Calculated properties

CsCl-type cesium iodide; GGA-PBEsol (remark: without LO-TO splitting); top zone-centre optical mode: 58 cm^-1 [measured: highest zone-centre phonon = 63.7 cm⁻¹ (give or take 1.7)]
hexagonal ordered NbS<sub>0.5</sub>Se<sub>1.5</sub> (P-6m2); r²SCAN (remark: doubtful); N(E) within ~0.4 eV of E<sub>F</sub>: 0.692 states/eV per atom
monoclinic aluminium sulfide (Cc); GGA-PBEsol; theoretical bandgap: 2.8 eV [measured: Al2S3 (wurtzite): band gap = 4.1 eV (298 K)]
MgCdS2 (P3m1), -3% uniaxial strain along [11-20], other dimensions held; DFT-LDA; theoretical bandgap: 1.7 eV
defect chalcopyrite HgGa2S4 (I-4), +1% uniaxial strain along [001]; SCAN; hole effective mass m<sub>h</sub>* harmonically averaged over directions: 0.415 mₑ
h-boron nitride, -3% uniaxial deformation along [1-100]; DFT-LDA; cell volume per atom: 8 Å³/atom [measured: unstrained BN (P63/mmc): volume = 9.04 Å³/atom (diffraction)]
FePdB2 (Amm2), +2.4% biaxial strain in the (001) plane; GGA-PBEsol; theoretical bandgap: 0.0 eV
PtInTl (F-43m), on the lattice of PtInAl; GGA-PBE; N(E) within ~0.2 eV of E<sub>F</sub>: 0.355 states/eV per atom; average Fermi velocity: 11.79 10⁵ m/s
orthorhombic TeTiO<sub>4</sub> (Cmmm); GGA-PBEsol (remark: doubtful); theoretical bandgap: 0.8 eV
rhombohedral La<sub>2</sub>Ag<sub>4</sub>ZnGa (R-3m); DFT-LDA; ρ<sub>calc</sub>: 8.493 g/cm³; average nearest-neighbor distance ⟨d<sub>NN</sub>⟩: 2.749 Å; unit-cell parameter a: 5.004 Å; unit cell dimension c: 22.84 Å; mean distance between the zinc site and the 14 closest atoms: 3.197 Å
cubic Mn<sub>3</sub>AlC (Pm-3m), pressurized to 10 GPa; DFT-LDA; magnetic moment per atom: 0.6 μB per atom [measured: Mn3AlC (Pm-3m): net moment = 0.72 μB/atom (extrapolated to 0 K, from the saturation magnetisation, on an induction-melted alloy)]
Ta5TiC6 (Cmmm), +1.5% uniaxial strain along [100], other dimensions held; PET-MAD-S 1.6 (machine-learned potential); energy relative to the unstrained structure: 4.433 meV/atom; applied uniaxial stress (σ > 0 for tension): 8.391 GPa